Within hybrid DFT (HSE06), tetragonal AgBiOSe (P4/nmm) (+3% biaxial strain in the (110) plane) is found to have a calculated band gap E<sub>g</sub> of 1.05 eV. Measurements on unstrained AgBiOSe (P4/nmm) find a band gap of 0.96 eV (powder, optical characterization).